orthorhombic hafnium diantimonide (Pnma)
functional: OFR2
average volume per atom: 23.3 Å3/atom
lab value: HfSb2 (Pnnm): volume 24.00 Å³/atom (diffraction)

tetragonal Nb1 Sn4 Ta1 (I422), (110) biaxial strain, ε = +4.5%
functional: DFT-r2SCAN
a: 7.025 Å
c lattice constant: 5.804 Å
density ρ: 8.701 g/cm3
mean nearest-neighbour distance: 2.967 Å
shortest Sn–X distance (X in the first shell): 2.927 Å
largest Sn–ligand distance in the first coordination shell: 3.746 Å

tetragonal In1 Ni2 Ta1 (P4/mmm)
functional: DFT-r2SCAN
elastic constant C13: 112.6 GPa
elastic constant C33: 229.5 GPa
elastic constant C44: 46.34 GPa
VRH Poisson's ratio: 0.346
v_L (polycrystal): 4.463 km s⁻¹
polycrystalline shear wave velocity: 2.167 km s⁻¹

rhombohedral I6 Pt1 Sr1 (R-3m)
functional: PET-OMat-S+D3(BJ) (machine-learned potential)
remark: without LO-TO splitting
top zone-centre optical mode: 169 cm^-1

rhombohedral B2 Ga1 Lu1 O6 (R-3)
functional: DFT-r2SCAN
average volume per atom: 9.9 Å3/atom

tetragonal Ag1 Cr1 F2 Te1 (P4/mmm), 120° spin spiral
functional: DFT-PBEsol
remark: doubtful
magnetic energy difference ΔE vs. the FM-start calculation: 64.04 meV per Cr atom

L10 TiIr
functional: DFT-PBEsol
average volume per atom: 14.6 Å3/atom
lab value: volume 15.21 Å³/atom (diffraction)

tetragonal Co1 Ni2 Pt2 Ru3 (I4mm)
functional: MS0
remark: doubtful: it includes the strain energy of another functional's geometry
ΔH_f: 0.06 eV/atom

Hf4InAl (Cmmm)
functional: GAM
average volume per atom: 21.2 Å3/atom

monoclinic Au2 Ca4 Se1 (P21/m)
functional: DFT-HSE06
theoretical energy gap: 0.00 eV

tetragonal Mo3 Ta5 (P4/mmm)
functional: DFT-r2SCAN
density ρ: 14.59 g/cm3
mean nearest-neighbour distance: 2.766 Å
a: 3.232 Å
c lattice constant: 13.00 Å
average nearest-neighbor distance at the 10-coordinate Ta site: 2.894 Å

orthorhombic Hg6 S1 Se4 Te1 (C222)
functional: DFT (LDA)
ΔH_f: -0.23 eV/atom